Computed values

* tetragonal Hf-Zr-Mo-Pd compound HfZrMoPd (P4mm, tetragonal): SevenNet-0 (machine-learned potential) (remark: doubtful: it relaxed to a cell whose proportions differ from the given one's by over 8%) V/N 18.7 Å³/atom
* hexagonal AuCoS2 (gold cobalt sulfide) (P63/mmc, hexagonal): HSE06 V/N 16.9 Å³/atom
* trigonal CuNiSb2 (copper nickel antimonide) (P-3m1, trigonal): AM05 V/N 17.8 Å³/atom [measured: volume = 18.26 Å³/atom (diffraction)]
* orthorhombic Sr3AsBi (Pmmn, orthorhombic): rev-vdW-DF2 V/N 36.9 Å³/atom
* BaIn2 (Imma): PBEsol V/N 31.2 Å³/atom
* AgCuAl2Se4 (I-42m): PBEsol V/N 22.7 Å³/atom
* rhombohedral Li3MoO3F3 (R3, rhombohedral), at 4.5 GPa: PET-OMAD-S (machine-learned potential) V/N 9.6 Å³/atom
* orthorhombic MgScB4 (magnesium scandium boride) (Pmmm, orthorhombic), superlattice with 1/1 periodicity: r2SCAN+D3(BJ) V/N 9.6 Å³/atom
* cubic Ti-Mo-Ga compound Ti2MoGa (Fm-3m, cubic): PET-OMAD-S (machine-learned potential) V/N 15.2 Å³/atom
* orthorhombic Mo-Pt-Ni compound Mo2PtNi (Cmmm, orthorhombic): r2SCAN V/N 14.2 Å³/atom
* calcium titanate-type MgAl2O4, uniaxial strain ∥ [001]: -0.5%: rigid-ion Morse (force field) V/N 8.5 Å³/atom [measured: unstrained MgAl2O4 (Fd-3m): volume = 9.87 Å³/atom (diffraction)]
* Ba2SrH3O3Br3 (R3), +1% uniaxial strain along [11-20]: optB88-vdW V/N 21.6 Å³/atom
* B2AsSb (R3m): PBEsol V/N 15.8 Å³/atom
* triclinic TiAgCl6 (titanium silver chloride) (P-1, triclinic): SevenNet-l3i5 (machine-learned potential) V/N 27.9 Å³/atom
* tetragonal Pt-Ni-Al compound PtNi4Al5 (P4/mmm, tetragonal): OFR2 V/N 12.2 Å³/atom
* tetragonal NbNiGe (niobium nickel germanide) (P4/nmm, tetragonal): MACE-MPA-0 (machine-learned potential) V/N 14.6 Å³/atom